Compound; Space group; System; Functional; Remark; Result; measured
hafnium zirconium titanium selenide (HfZrTiSe6); -; freestanding sheet, in-plane εxx = εyy = +1.5%; RPBE; -; calculated VBM–CBM gap 0.28 eV; -
Si2GeO6; No. 21; -; r2SCAN; -; formation energy -2.60 eV/atom; -
HfGeO4; No. 65; biaxially strained by +2% in the (001) plane, cell otherwise fixed; LDA; without LO-TO splitting; highest optical phonon frequency at Γ 769 1/cm; -
Si; Pm-3m; at 10 GPa; PBEsol; -; "DOS within ~0.2 eV of EF 0.396 states/eV per atom; average Fermi velocity 13.38 10⁵ m/s; G_Hill 26.86 GPa; Young's modulus (Voigt–Reuss–Hill average) 76.02 GPa; elastic stiffness coefficient c11 322.7 GPa; elastic stiffness coefficient c12 63.03 GPa"; Si (Fd-3m) at ambient pressure: shear modulus 64.5 GPa, Young's modulus 161 GPa (polycrystal, polysilicon)
Hf4CN3; No. 65; using the Ti4CN3 cell parameters; LDA; -; calculated VBM–CBM gap 0.00 eV; -
SnSi2O6; No. 5; external pressure of 16 GPa; LDA; -; CBM effective mass 0.43 m₀; -
Ca3La3Sn2; Pmmm; -1.5% biaxial strain in the (001) plane; PBEsol; -; calculated VBM–CBM gap 0.00 eV; -
B2 CoAl; -; using the CoFe cell parameters; EAM (force field); -; bulk elastic modulus 266 GPa; unstrained CoAl (Pm-3m): bulk modulus 162 GPa
HgZn4S4Se; No. 160; -; Stillinger-Weber (force field); -; average volume per atom 21.5 Å^3/atom; -
NaSr2O6Br; No. 225; -; SCAN; doubtful; directional harmonic mean hole mass ⟨1/mh*⟩⁻¹ 1.467 m₀; -
SnAl2; Pnnm; -; PET-OMAD-S (machine-learned potential); "doubtful: it relaxed to a cell whose proportions differ from the given one's by over 8%; without LO-TO splitting"; highest optical phonon frequency at Γ 314 1/cm; -
potassium lithium niobium sulfide (KLiNb2S6); No. 155; -; vdW-DF-C09; doubtful: it includes the strain energy of another functional's geometry; formation energy -1.17 eV/atom; -
Na2Nb2O3Te3; No. 160; -; MACE-MPA-0 (machine-learned potential); -; lowest q = 0 optical phonon frequency ν_opt (minus sign if imaginary) -72.73 1/cm; -
cesium sulfide (Cs2S3); No. 36; strained +5.4% in shear between [010] and [001]; r2SCAN+rVV10; doubtful; directional harmonic mean hole mass ⟨1/mh*⟩⁻¹ 3.155 m₀; -
LaAl3C3; P63/mmc; -; PET-MAD-S 1.6 (machine-learned potential); -; bulk elastic modulus 139 GPa; -
tantalum vanadium molybdenum oxide (TaVMoO8); No. 1; P1-type order, 100% pairs of dissimilar atoms; PET-OMat-S (machine-learned potential); -; average volume per atom 13.8 Å^3/atom; -
platinum hydride (PtH); No. 225; -; PBEsol; -; "DOS within ~0.2 eV of EF 0.264 states/eV per atom; average Fermi velocity 7.317 10⁵ m/s"; -
gadolinium manganese antimonide (GdMn2Sb2); No. 164; external pressure of 6 GPa; WC; -; "density of states at the Fermi level 0.680 states/eV per atom; spin polarization near the Fermi level -16.52 %; max. atomic spin moment ms 6.943 μ_B"; -
BaMnSO2; P4/mmm; -; PET-OMat-S (machine-learned potential); -; "G_Hill 30.99 GPa; Young's modulus (Voigt–Reuss–Hill average) 80.73 GPa; highest Gamma-point phonon wavenumber of the calculated cell 347.6 1/cm; Poisson's ratio (Voigt–Reuss–Hill average) 0.303; polycrystalline P-wave velocity 4.666 km/s; polycrystalline shear wave velocity 2.482 km/s"; -
rock-salt ScSe; -; uniaxial [111] strain of +2.4%; PBE; -; calculated VBM–CBM gap 0.00 eV; -
InAlAsN; No. 25; (001) in-plane biaxial strain of +1.5%; PBE; -; average volume per atom 19.0 Å^3/atom; -
YLiOTe; No. 156; -; r2SCAN; -; formation energy -2.10 eV/atom; -
Sn4Ge3; C2/m; -; PW91; doubtful: it includes the strain energy of another functional's geometry; formation energy 0.18 eV/atom; -
cubic BaTiO3; Pm-3m; +1.5% biaxial strain in the (110) plane; PBEsol; -; average volume per atom 12.9 Å^3/atom; unstrained BaTiO3 (Pm-3m): volume 13.14 Å³/atom (298 K, diffraction)